Simulation summary

[r²SCAN+U] LiCu9Fe10O20 in P2/m: volume = 11.4 Å³/atom
[r²SCAN+rVV10] stannite Cu2MnSnSe4: volume = 23.3 Å³/atom
[r2SCAN] Rb2NaOsO6 in Cc: volume = 15.4 Å³/atom
[r2SCAN] CsMn2Sb2 in P-3m1: volume = 32.4 Å³/atom
[HSEsol] BaAl2SiTe6 in P1: volume = 33.0 Å³/atom
[r2SCAN] AlAsO4 in C2221: volume = 15.2 Å³/atom; vs measured: AlAsO4 (P3121): volume = 13.68 Å³/atom (diffraction)
[r2SCAN] LuPtAl2 in Cmcm: volume = 18.2 Å³/atom
[r2SCAN] Pd3Zn in I4/mmm: volume = 14.5 Å³/atom
[r2SCAN] Rb2FeVF6 in I4/mmm: volume = 14.5 Å³/atom
[HSEsol] GeAsSe in Pnna: volume = 25.8 Å³/atom; vs measured: volume = 24.94 Å³/atom (diffraction)
[r²SCAN+U] NiFe2F6 in P1: volume = 12.8 Å³/atom
[PBEsol] FeTa4S8 in P63/mmc: volume = 16.3 Å³/atom